PBEsol run on K2MgO2 (Immm) finished: me* = 0.36 m_e
PBE+D3(BJ) run on HfAsI (P3m1) (remark: without LO-TO splitting) finished: highest optical phonon frequency at Γ = 214 1/cm
CHGNet 0.3.0 (machine-learned potential) run on TiPdGe (P-62m), -3% strain along the [11-20] axis, no transverse cell relaxation finished: strain energy Es = 8.063 meV/atom, uniaxial tensile stress (negative in compression) = -5.571 GPa
LDA run on GeBi2Sb2Te7 (P-3m1), (0001)-plane biaxial strain: -1.2% finished: atomic volume = 30.3 A^3/atom
vdW-DF-cx run on WN (P63mc) finished: DOS within ~0.2 eV of EF = 0.685 states/eV per atom, ⟨vF⟩ = 3.634 10⁵ m/s, E − E(NiAs-type) = 184.5 meV/atom
PBE+D3(BJ) run on HfSiSe (P4/nmm) finished: atomic volume = 17.7 A^3/atom [experiment: volume 18.27 Å³/atom (diffraction)]
PBE run on CdSc2O4 (I-4) finished: me* = 0.62 m_e
rev-vdW-DF2 run on ZrHfInC (P-6m2) finished: calculated band gap = 0.00 eV
LDA run on Mg2PBr (R3m) (remark: without LO-TO splitting) finished: highest optical phonon frequency at Γ = 403 1/cm
PBE run on Sr2RuNbO6 (I4/m), (001)-plane biaxial strain: -1.5% finished: DOS within ~0.2 eV of EF = 0.328 states/eV per atom, spin polarization near EF = -87.20 %, max. atomic spin moment ms = 0.766 μ_B, strain energy Es = 5.940 meV/atom, mean in-plane stress (negative in compression) = -4.711 GPa
LDA run on LiF (Fm-3m) finished: mass density = 2.878 g/cm³, average nearest-neighbor distance ⟨dNN⟩ = 1.956 Å, a = 3.912 Å, mean bond length between the Li site and its 6 nearest neighbours = 1.956 Å [experiment: density 2.64 g/cm³ (NaCl type), a = 4.02 Å]
SevenNet-0 (machine-learned potential) run on Mg3FeSi2O8 (Pmc21), +0.75% [010] uniaxial strain finished: strain energy Es = 0.407 meV/atom, uniaxial tensile stress (negative in compression) = 1.604 GPa
optB88-vdW run on cubic ZrO2 (Fm-3m) finished: atomic volume = 11.2 A^3/atom [experiment: volume 11.34 Å³/atom (diffraction)]
PET-OMat-S (machine-learned potential) run on In2Al2GaP5 (C2) (remark: without LO-TO splitting) finished: highest optical phonon frequency at Γ = 420 1/cm
PBE+D3(BJ) run on Sb2Se3 (Pnma), -1.5% biaxial strain in the (100) plane finished: longest Se–X distance (X = first-shell neighbor) = 2.774 Å, perpendicular strain ε⊥ along the (100) normal = 1.575 %
LDA run on Hg4SSe3 (P3m1) (remark: doubtful: it includes the strain energy of another functional's geometry) finished: heat of formation = -0.21 eV/atom